compound, space group, case, measured, functional, remark, highest optical phonon frequency at Γ [cm^-1]
YIn₅N₆, No. 164, -, -, PET-OMat-S+D3(BJ) (machine-learned potential), without LO-TO splitting, 564
WAsBr, -, "atomically thin sheet, under an in-plane biaxial strain of +1%", -, BLYP, without LO-TO splitting, 242
NiPd, No. 221, -, -, PET-OMat-S (machine-learned potential), without LO-TO splitting, 209
Li₂TaNbO₆, No. 148, -, -, MACE-MPA-0+D3(BJ) (machine-learned potential), without LO-TO splitting, 898
gallium nitride, -, atomically thin sheet, -, PBE, without LO-TO splitting, 702
In₂AsP, No. 115, -, -, PBE, without LO-TO splitting, 278
cubic perovskite STO, -, under biaxial strain of +3% in the (001) plane, "unstrained SrTiO3 (cubic perovskite, Pm-3m): highest zone-centre phonon = 546 cm⁻¹ (earlier experimental reports)", rigid-ion Morse (force field), without LO-TO splitting, 707
ScIn₃N₄, No. 221, under biaxial strain of -1.5% in the (001) plane, -, PBEsol, without LO-TO splitting, 525
Ga6P5As, R3, -, -, SevenNet-0 (machine-learned potential), without LO-TO splitting, 318
Ca2BiTaO6, P4/mmm, -, -, SevenNet-0 (machine-learned potential), without LO-TO splitting, 768
rock-salt AlP, Fm-3m, -, "AlP (zincblende, F-43m): zone-centre TO phonon = 54.5 meV", LDA, without LO-TO splitting, 248
RhCu, No. 187, -, -, LDA, without LO-TO splitting, 273
zinc silicon phosphide, No. 156, -, ZnSiP2 (I-42d): highest zone-centre phonon = 494 cm⁻¹ (optical phonon spectroscopy), PET-OMat-S (machine-learned potential), without LO-TO splitting, 499
trigonal selenium, No. 154, -, "highest zone-centre phonon = 29.5 meV, or 238 cm⁻¹ (trigonal, A1 mode, Raman)", optB88-vdW, without LO-TO splitting, 196
Fe3CoPd2, P3m1, -, -, PET-OMat-S (machine-learned potential), without LO-TO splitting, 250
Li₂ScTaRh₄, No. 166, -, -, PET-OMat-S (machine-learned potential), without LO-TO splitting, 416